Calculated properties

crystal; symmetry; case; experimental value; theory; index of refraction n at a wavelength of 589 nm accounting for electron-hole attraction
sodium lutetium oxide (NaLuO2); R3m; -; -; HSE06+BSE; 1.986
CaSnO3; R-3; -1% biaxial strain in the (0001) plane; -; HSE06+BSE; 2.005
3C-CSi; -; -; refractive index 2.55 (3C, 300 K, infrared); HSE06+BSE; 2.747
potassium barium strontium iodide (K2BaSrI6); R3; -1.5% (0001) biaxial strain, out-of-plane dimension fixed; -; HSE06+BSE; 2.010
GeO4Si; Cmmm; -2% biaxial strain parallel to (001); -; HSE06+BSE; 1.917
SSe2Sr3; P-3m1; uniaxial strain ∥ [1-100]: -0.5%; -; HSE06+BSE; 2.471
AlNaSSe; C2; -; -; HSE06+BSE; 2.318
strontium calcium oxide (SrCaO2); I41/amd; uniaxial strain ∥ [110]: +3%; -; HSE06+BSE; 1.995
YAlO3; P3m1; -; YAlO3 (perovskite): refractive index 1.94 (emission peak 347 nm); HSE06+BSE; 2.021
CdH2O2; Cm; +3% (001) biaxial strain, out-of-plane dimension fixed; unstrained CdH2O2 (P-3m1): refractive index 1.7 (at 589 nm, along c); G0W0+BSE; 1.904
w-BN; P63mc; -; BN (phase not stated): refractive index 2.117 (at 589 nm, 4-coordinate polymorph); HSE06+BSE; 2.120
AgCl6Cs2Sb double perovskite; -; -; -; HSE06+BSE; 2.431
CaCl2Cs2I2; I4/mmm; +3% strain along the [100] axis, no transverse cell relaxation; -; HSE06+BSE; 1.912
AlB2N3; Cm; +2% biaxial strain parallel to (001); -; HSE06+BSE; 2.334
Cl2Ge; P212121; -; -; HSE06+BSE; 2.595
magnesium sulfide (MgS); P42/mnm; at the lattice parameters of MgSe; unstrained MgS (B1, Fm-3m): refractive index 2.271 (at 589 nm); G0W0+BSE; 2.034
Na2TaBiO6; R3; -; -; HSE06+BSE; 2.474
CN2Zn; R-3m; -; -; HSE06+BSE; 2.238
gallium aluminum nitride (GaAl3N4); P-4m2; -; -; G0W0+BSE; 2.237
CILaN2; P21/m; -; -; HSE06+BSE; 2.479
zinc-blende BP; F-43m; -2.4% uniaxial strain along [001], other dimensions held; unstrained BP (F-43m): refractive index 3.3 (at 496 nm, 298 K, Brewster angle); HSE06+BSE; 3.216
strontium tin oxide (Sr2SnO4); Cmce; -1% biaxial strain parallel to (100); -; HSE06+BSE; 2.013
Ba2LaO6Sb; Fm-3m; -; -; HSE06+BSE; 2.074
monoclinic HfO2; P21/c; +3% uniaxial strain along [001], other dimensions held; HfO2 (monoclinic, P21/c): refractive index 1.88 (film, at 630 nm, sputtered 120 min, 410 nm thick, spectrophotometry); G0W0+BSE; 2.169
γ-Ge3N4; Fd-3m; -; refractive index 2.4 (Brillouin scattering combined with laser ultrasonics); HSE06+BSE; 2.556
Na3TeF; Pm-3m; -; -; HSE06+BSE; 2.402
AsInO4; I41/amd; -; -; HSE06+BSE; 1.973
SrAl4O7; C2/c; -; refractive index 1.64 (at 589 nm, greatest principal value); HSE06+BSE; 1.717
rock-salt MgTe; -; under an applied pressure of 1 GPa; -; G0W0+BSE; 3.111
cubic perovskite MgO3Ti; -; -; MgO3Ti (geikielite (hexagonal), R-3): refractive index 2.19 (mean index); HSE06+BSE; 2.594
scandium gallium nitride (ScGaN2); R3m; at the lattice parameters of ScAlN2; -; HSE06+BSE; 2.546
cesium lithium zinc oxide (CsLiZnO2); I-4m2; -; -; HSE06+BSE; 1.994